| formula | symmetry | system | theory | remark | result | experiment |
|---|---|---|---|---|---|---|
| hexagonal MnCrP$_2$ | P6$_3$/mmc, hexagonal | same cell size and shape as MnWP$_2$ | AM05 | - | electronic density of states near the Fermi level (within about 0.2 eV) 0.698 states/eV per atom; spin polarization P close to the Fermi level -13.93 %; largest on-site spin moment 1.810 Bohr magnetons | - |
| orthorhombic Ta$_3$VRh$_2$ | Fmm2, orthorhombic | - | PET-OMat-S (machine-learned potential) | without LO-TO splitting | top zone-centre optical mode 314 1/cm | - |
| tetragonal CaAg$_2$GeS$_4$ | I$\bar{4}$2m, tetragonal | - | DFT (LDA) | doubtful: it includes the strain energy of another functional's geometry | enthalpy of formation -0.78 eV atom⁻¹ | - |
| AuSbS2 | Pnma | at 3 GPa | DFT-HSE06 | - | atomic volume 22.1 Å^3/atom | - |
| monoclinic Ni$_5$AgCu$_4$Al$_2$ | Cm, monoclinic | - | DFT-HSE06 | - | enthalpy of formation -0.16 eV atom⁻¹ | - |
| SnSi5N8 | Pm | - | evGW@r²SCAN | - | computed band gap 5.46 eV | - |
| Ge2H8NO2P | P21/c | - | HISS | - | computed E$_g$ (direct) 5.013 eV | - |
| tetragonal TaMo$_8$ | I4/mmm, tetragonal | - | DFT-PBEsol | - | enthalpy of formation -0.06 eV atom⁻¹ | - |
| orthorhombic Nb$_2$CoTa$_5$ | Imm2, orthorhombic | - | MACE-MPA-0 (machine-learned potential) | - | enthalpy of formation -0.02 eV atom⁻¹ | - |
| monoclinic C$_6$H$_8$N$_2$O$_2$ | P2$_1$/c, monoclinic | at a pressure of 1 GPa | HSE06+D3 | - | computed E$_g$ (direct) 3.289 eV | - |
| orthorhombic AlCoAg$_{14}$ | Cmmm, orthorhombic | - | HSE12s | - | electronic density of states near the Fermi level (within about 0.4 eV) 0.226 states/eV per atom; spin polarization P close to the Fermi level -1.33 %; largest on-site spin moment 2.057 Bohr magnetons | - |
| Ru6Co6CuNi3 | Fmm2 | - | DFT-r2SCAN | - | net magnetic moment μ 0.99 μ_B/atom | - |
| hexagonal Ti$_2$TaCu$_6$ | P6/mmm, hexagonal | at a pressure of 1.5 GPa | DFT-PBEsol | - | electronic density of states near the Fermi level (within about 0.2 eV) 0.494 states/eV per atom | - |
| monoclinic Al$_6$N$_3$As$_2$Bi | Cm, monoclinic | - | PET-MAD-S 1.6 (machine-learned potential) | without LO-TO splitting | top zone-centre optical mode 654 1/cm | - |
| NbO2 | - | sheet | DFT-PBEsol | - | WF 5.45 eV | - |
| stannite Cu$_2$MnSnS$_4$ | I$\bar{4}$2m, tetragonal | under uniaxial strain of +1% in the [001] direction, other dimensions fixed | DFT (LDA) | - | electronic density of states near the Fermi level (within about 0.2 eV) 0.175 states/eV per atom; spin polarization P close to the Fermi level 27.86 %; largest on-site spin moment 4.193 Bohr magnetons | unstrained Cu2MnSnS4 (I-42m): ordered moment 4.28 μB (single crystal, for Mn, 2 K, single-crystal neutron diffraction) |